| Formula | Symmetry | Theory | Remark | Formation energy from the elements [eV per atom] | measured |
|---|---|---|---|---|---|
| Au₃Cu₄Si | P4/mmm, tetragonal | GGA-PBEsol | - | -0.03 | - |
| C15 TaCo2 | Fd-3m | BLYP | doubtful: it includes the strain energy of another functional's geometry | -0.14 | - |
| Sc₂H₂ClBr₃ | P3m1, trigonal | RPA@r2SCAN | - | -1.62 | - |
| LuAgCuAl | F4̄3m, cubic | PET-OMat-S (machine-learned potential) | - | -0.32 | - |
| SnCd₂STe₂ | P3̄m1, trigonal | HSE | doubtful: it includes the strain energy of another functional's geometry | -0.36 | - |
| Pt₅Ni₇ | Pmmm, orthorhombic | GGA-PBEsol | - | -0.05 | - |
| Ni₂CuAl₃ | P3m1, trigonal | AM05 | - | -0.21 | - |
| Zr6O2N | P-31m | GGA-PBEsol | - | -1.68 | - |
| InGa3PBi3 | Pmm2 | PET-OMAD-S (machine-learned potential) | - | 0.02 | - |
| Li₃MgGa₄ | P4̄m2, tetragonal | GGA-PBEsol | - | -0.22 | - |
| RuN₃O₃Cl | P6₃mc, hexagonal | rVV10 | - | -0.25 | - |
| Cd₄IrAuIn₂ | P6̄m2, hexagonal | PET-MAD-S 1.6 (machine-learned potential) | - | -0.14 | - |
| Pb₆S₃SeTe₂ | Cm, monoclinic | r²SCAN | doubtful: it includes the strain energy of another functional's geometry | -0.47 | - |
| BaSrLuFeO6 | F-43m | HSE | doubtful: it includes the strain energy of another functional's geometry | -2.47 | - |
| Ti2RuNiBi2 | I-42d | GGA-PBEsol | - | -0.31 | - |
| ZrIrSi | Pnma, orthorhombic | optB88-vdW | doubtful: it includes the strain energy of another functional's geometry | -1.05 | - |
| CaLaCuSSe₂ | Cmcm, orthorhombic | GGA-PBEsol | - | -1.59 | - |
| Sr₂ZrSnO₆ | P2₁/c, monoclinic | r2SCAN+rVV10 | doubtful: it includes the strain energy of another functional's geometry | -3.18 | - |
| Cd₄Zn₄Se₇Te | P3m1, trigonal | BLYP | - | -0.69 | - |
| InGaAl₅Sb₇ | R3m, rhombohedral | GGA-PBEsol | - | -0.11 | - |
| FrKLuAgCl₆ | F4̄3m, cubic | HSE | - | -1.94 | - |
| Sc4AsSe4 | C2/m | TPSS | doubtful: it includes the strain energy of another functional's geometry | -1.76 | - |
| Pt₈Cu | I4/mmm, tetragonal | r2SCAN+SOC | - | -0.05 | - |
| SbOCl3 | C2/m | r2SCAN+D3(BJ) | - | -1.00 | - |
| Mn₃Pt | P6₃/mmc, hexagonal | GGA-PBEsol | - | -0.24 | - |
| C₈H₆Cl₄ | P1̄, triclinic | SevenNet-0+D3(BJ) (machine-learned potential) | - | -0.23 | - |
| Ba₅Se₄Te | I4/m, tetragonal | HSE | - | -2.24 | - |
| NbHfPt2Te8 | C2/m | r2SCAN+SOC | doubtful: it includes the strain energy of another functional's geometry | -0.54 | - |
| β′-TiCu₄ | - | DFT-LDA | doubtful: it includes the strain energy of another functional's geometry | -0.09 | TiCu4 (Pnma): formation enthalpy -27.65 kJ/mol, or -0.05731 eV/atom (calorimetry) |
| Na₂LiSbTe₄ | I4̄, tetragonal | GGA-PBEsol | - | -0.45 | - |
| Y₃CoO | P4/mbm, tetragonal | HSE | doubtful: it includes the strain energy of another functional's geometry | -1.09 | - |
| SrCd₂N₂ | P3̄m1, trigonal | RPA@r2SCAN | - | -0.09 | - |